Ag2NiO2 (No. 166); r2SCAN+U; V/N: 11.9 Å^3/atom [experiment: volume = 11.82 Å³/atom (diffraction)]
Sr2WO5 (No. 15); r2SCAN meta-GGA; V/N: 14.7 Å^3/atom
La5YN6 (No. 12); r2SCAN meta-GGA; V/N: 18.0 Å^3/atom
ZnGa2S4 (P-42m); r2SCAN meta-GGA; V/N: 20.7 Å^3/atom
Ba2Al2O5 (No. 74); r2SCAN meta-GGA; V/N: 13.6 Å^3/atom
Cu3AsSe4 (No. 215); r2SCAN meta-GGA; V/N: 21.4 Å^3/atom
Ag3Hg2In3Te8 (No. 81); r2SCAN+rVV10; V/N: 33.8 Å^3/atom
KFeSe2 (C2/c); r2SCAN+rVV10; V/N: 27.0 Å^3/atom
CaBiO3 (No. 146); r2SCAN meta-GGA; V/N: 14.9 Å^3/atom
CeO (No. 225); r2SCAN meta-GGA; V/N: 15.7 Å^3/atom
TaPd (No. 129); r2SCAN meta-GGA; V/N: 16.4 Å^3/atom
Cs2Co3S4 (No. 72); r2SCAN meta-GGA; V/N: 24.6 Å^3/atom [experiment: volume = 24.73 Å³/atom (diffraction)]
K4Fe2O5 (No. 14); r2SCAN+U; V/N: 16.7 Å^3/atom
Fe3O2(PO4)2 (P21/c); r2SCAN+U; V/N: 11.5 Å^3/atom
ZnInAlO4 (No. 63); r2SCAN meta-GGA; V/N: 11.5 Å^3/atom
Ca2Mg2As2O (I4/mmm); r2SCAN meta-GGA; V/N: 19.0 Å^3/atom
Sr2CaP2 (Cmc21); r2SCAN+rVV10; V/N: 29.7 Å^3/atom
NpOI (No. 129); r2SCAN+rVV10; V/N: 24.7 Å^3/atom [experiment: volume = 25.14 Å³/atom (diffraction)]
InCr5S8 (No. 12); r2SCAN meta-GGA; V/N: 18.4 Å^3/atom
Cu6GaO8 (Fm-3m); r2SCAN meta-GGA; V/N: 12.2 Å^3/atom
Li3CaMnN3 (No. 148); r2SCAN meta-GGA; V/N: 10.8 Å^3/atom
Gd6BiO12 (No. 148); r2SCAN meta-GGA; V/N: 14.5 Å^3/atom
Ba2PtH6 (Cmce); r2SCAN meta-GGA; V/N: 14.5 Å^3/atom
Ba2NiRhO6 (No. 225); r2SCAN+U; V/N: 12.9 Å^3/atom